| formula | space group | system | observed | functional | remark | result |
|---|---|---|---|---|---|---|
| orthorhombic CsSnCl3 (caesium tin chloride) | Pnma | - | CsSnCl3 (Pm-3m): volume 33.35 Å³/atom (diffraction) | rev-vdW-DF2 | - | volume 32.7 Å³ per atom |
| monoclinic Sn4Ca4SrBa3 | Pm | - | - | HSE06 | - | density 4.176 g/cm³; mean distance to the nearest neighbour 3.359 Å; lattice constant a 8.789 Å; lattice constant b 5.280 Å; lattice constant c 9.725 Å; β of the conventional cell 90.22 ° |
| cubic Rh3Ti5 | Im-3m | - | - | r²SCAN+rVV10 | doubtful: it includes the strain energy of another functional's geometry | energy of formation -0.65 eV per atom |
| tetragonal AlK2H5 | P4/mmm | - | - | r2SCAN | - | lowest optical phonon at the zone centre (negative if imaginary) 104.0 cm⁻¹; mean electronic relative permittivity 2.766; long-wavelength refractive index (mean over directions) 1.663; birefringence (extraordinary less ordinary index) 0.095 |
| monoclinic La3N2Se | C2/m | - | - | MACE-MPA-0 (machine-learned potential) | - | highest zone-centre vibration of the computed cell 307.4 cm⁻¹ |
| monoclinic HgLi2SiSe3Te | Cm | - | - | HSE06 | - | calculated band gap 1.78 eV |
| orthorhombic In3MoNb2Hf6 | Cmmm | - | - | r2SCAN | without LO-TO splitting | top optical phonon 197 cm⁻¹ |
| theta-aluminum(III) oxide | C2/m | uniaxial strain ε = -1% along [010] | unstrained Al2O3 (phase not stated): electronic permittivity 3.1, refractive index 1.76 (at 500 nm, bulk) | r2SCAN | - | lowest optical phonon at the zone centre (negative if imaginary) 194.7 cm⁻¹; mean electronic relative permittivity 2.969; long-wavelength refractive index (mean over directions) 1.723 |
| rhombohedral CdMnSe2 | R-3m | - | - | optPBE-vdW | - | net moment 0.73 μB per atom |
| rhombohedral CsICl2 (cesium dichloroiodate) | R-3m | - | - | HSE06 | - | calculated band gap 3.49 eV |
| Sr2Mo4SiGe3C2 | I4mm | - | - | r²SCAN+SOC | - | energy of formation -0.31 eV per atom |
| monoclinic Mg2Si2P3As | C2 | - | - | r²SCAN+D4 | without LO-TO splitting | top optical phonon 481 cm⁻¹ |
| Mg4Rh2SnGe | P-6m2 | - | - | PBEsol | - | bulk modulus 93 GPa |
| tetragonal AlCuPt2Co2 | P4mm | - | - | EAM (force field) | doubtful: it relaxed to a cell whose proportions differ from the given one's by over 8%; without LO-TO splitting | top optical phonon 284 cm⁻¹ |
| KLa2NbO6 | C2/m | -1.5% biaxial strain in the (010) plane | - | PBEsol | without LO-TO splitting | top optical phonon 799 cm⁻¹ |
| trigonal PtSnTiS6 | P3m1 | shear strain of +1.8% between the [1-100] and [11-20] directions | - | optB88-vdW | - | shear stress 0.951 GPa |
| triclinic GaAlZn2Ag2S6 | P1 | - | - | PBEsol | - | mean electron mass 0.17 electron masses |
| rhombohedral AlNb2C | R3m | with the lattice vectors of Nb2GaC | unstrained AlNb2C (P63/mmc): band gap 0 eV (a metal, no gap) | PBEsol | - | calculated band gap 0.00 eV |
| rhombohedral Sn2Ge2SSe3 | R3m | +1.5% strain along [11-20], no Poisson relaxation | - | HSE06 | - | calculated band gap 0.47 eV |
| LaAuZn2Ga | Imm2 | - | - | PBEsol | - | longitudinal speed of sound in a polycrystal 3.689 km/s; transverse speed of sound in a polycrystal 1.646 km/s; elastic Debye temperature 205.2 K |
| monoclinic NbSrF7 | P21/m | - | - | r²SCAN+D3(BJ)-ATM | - | calculated band gap 5.35 eV |
| YbCd2Sb2 | P-3m1 | - | - | r2SCAN | doubtful | calculated band gap 0.00 eV |
| hexagonal KS (dipotassium disulfide) | P63/mmc | - | K2S2 (P-62m): formation enthalpy -432 kJ/mol (powder, 298.15 K, National Bureau of Standards selected value from evaluated thermochemical measurements) | optPBE-vdW | - | energy of formation -1.12 eV per atom |
| tetragonal CaSiP2 | I-42d | - | - | r2SCAN | - | hole mass (harmonic mean over directions) 0.420 m_e; highest zone-centre vibration of the computed cell 506.4 cm⁻¹ |
| TiAl3-type Pd3V | - | biaxially strained by -1% in the (001) plane | - | HISS | - | net moment 0.68 μB per atom |
| rock-salt zirconium(IV) carbide | - | uniaxial strain ε = -2% along [111] | unstrained ZrC (Fm-3m): volume 12.98 Å³/atom (298 K, diffraction) | HSEsol | - | volume 12.6 Å³ per atom |
| rhombohedral Sb4Se3 | R-3m | - | - | PBEsol+D3(BJ) | - | calculated band gap 0.00 eV |
| ilmenite CdSnO3 | R-3 | - | band gap 3.07 eV (ilmenite) | RS-DDH | - | calculated smallest direct gap 3.412 eV |
| monoclinic PbSnZn2Mg2O8 | C2/m | - | - | MS0 | doubtful | hole mass (harmonic mean over directions) 2.116 m_e |
| trigonal Mo2WSe2Te4 | P3m1 | biaxially strained by +1% in the (0001) plane | - | optB88-vdW | - | energy relative to the unstrained cell 2.515 meV/atom; mean in-plane stress, positive in tension 1.539 GPa |
| rhombohedral Sn4PbTe5 | R-3m | - | - | BEEF-vdW | - | calculated band gap 0.37 eV |
| trigonal Sn2TiVC4 | P3m1 | with the lattice vectors of HfTiSn2C4 | - | HSE06 | - | calculated band gap 0.00 eV |